{"compound": "WMoSi₄", "space_group": "C2/m", "system": "(001) biaxial strain, ε = +1%", "method": "PET-OMAD-S (machine-learned potential)", "V/N [Å3/atom]": 14}
{"compound": "Sc₄AlN₅", "space_group": "C2/m", "system": "(010) biaxial strain, ε = +1%", "method": "PET-OMat-S (machine-learned potential)", "ΔE vs. the undeformed cell [meV/atom]": 3.002, "avg. in-plane stress (+ = tension) [GPa]": 4.339}
{"compound": "VO2", "space_group": "I4/m", "system": "at 15 GPa", "method": "GGA-PBEsol", "largest atomic spin magnetic moment [μB]": 0.980}
{"compound": "TaW₄Nb₃", "space_group": "Cmmm", "system": "+6.75% shear deformation between [001] and [010]", "method": "WC", "calculated E_gap [eV]": 0.0}
{"compound": "bcc Fe", "observed": "volume 11.78 Å³/atom (298 K, diffraction)", "method": "AM05", "V/N [Å3/atom]": 11}
{"compound": "GeSi2O6", "space_group": "C2", "system": "+3% uniaxial strain along [100]", "method": "HSE06@PBE", "calculated lowest direct band-gap energy E_dir [eV]": 6.585}
{"compound": "WAsBr", "system": "2D form, in-plane εxx = εyy = +2%", "method": "BLYP", "remark": "doubtful", "electron affinity [eV]": 4.8}
{"compound": "Cs₃V₂CrF₁₂", "space_group": "Amm2", "method": "GGA-PBEsol", "magnetization M [μ_B/atom]": 0.4}